[PET-MAD-S 1.6 (machine-learned potential)] monoclinic Cl3IInNaRb2 (space group Pm, No. 6): volume = 35 Å³ per atom
[SevenNet-0 (machine-learned potential)] orthorhombic CrGaIr2O8 (space group Immm, No. 71): bulk modulus = 183 GPa
[DFT (PBEsol)] hexagonal Au2Ga2HfSr (space group P-6m2, No. 187): lowest optical phonon at the zone centre (negative if imaginary) = 74.54 cm⁻¹, resistivity from phonons at 300 K (in the basal plane) = 19.13 μΩ cm, resistivity from phonons at 300 K (along c) = 27.41 μΩ cm, electron-phonon coupling constant λ = 0.216, electrons' mean free path at 300 K = 11.78 nm
[DFT (PBEsol)] tetragonal MgO3Zn2 (space group I4/mmm, No. 139), pressurized to 6 GPa: volume = 9 Å³ per atom
[DFT (LDA)] zinc-blende CdSe, -1.5% equibiaxial strain in (111): energy relative to the unstrained cell = 3.832 meV/atom, mean in-plane stress, positive in tension = -1.435 GPa
[PET-MAD-S 1.6 (machine-learned potential)] T′-CuLa2O4, +1% equibiaxial strain in (110): volume = 14 Å³ per atom [lab value: unstrained CuLa2O4 (Cmce): volume 13.58 Å³/atom (diffraction)]
[WC] tetragonal In2MgSe4 (space group I422, No. 97): formation energy = -0.5 eV per atom
[WC] trigonal InPSr (space group P3m1, No. 156): volume = 28 Å³ per atom
[DFT (r2SCAN)] hexagonal B2Rh3Sc (space group P6/mmm, No. 191): volume = 13 Å³ per atom
[hybrid DFT (HSE06)] hcp Fe (space group P63/mmc), +1.5% biaxial strain in the (11-20) plane: density of states within about 0.2 eV of the Fermi level = 0.828 states/eV per atom, mean Fermi velocity = 5.241 10⁵ m/s, energy relative to the unstrained cell = 7.971 meV/atom, mean in-plane stress, positive in tension = 9.825 GPa
[HSE06@PBE] GaAlN2 (space group P3m1), at 12 GPa: theoretical smallest direct gap = 4.700 eV
[hybrid DFT (HSE06)] tetragonal Al2BaGa2 (space group I4/mmm, No. 139): volume = 23 Å³ per atom
[PBEsol+D3(BJ)] orthorhombic HgS3TeZn3 (space group Pmm2, No. 25), lattice fixed to that of Cd3HgS3Te: density of states within about 0.2 eV of the Fermi level = 0.056 states/eV per atom
[SevenNet-l3i5 (machine-learned potential)] monoclinic Br4K2RbTl (space group P2/m, No. 10), lattice fixed to that of RbK2TlCl4 (remark: without LO-TO splitting): highest zone-center phonon frequency = 143 cm⁻¹
[revTPSS] hexagonal MnNi5 (space group P-6m2, No. 187) (remark: doubtful: it includes the strain energy of another functional's geometry): formation energy = 0.1 eV per atom
[hybrid DFT (HSE06)] rhombohedral AgErS2 (space group R-3m, No. 166): largest spin moment on one atom = 2.994 μB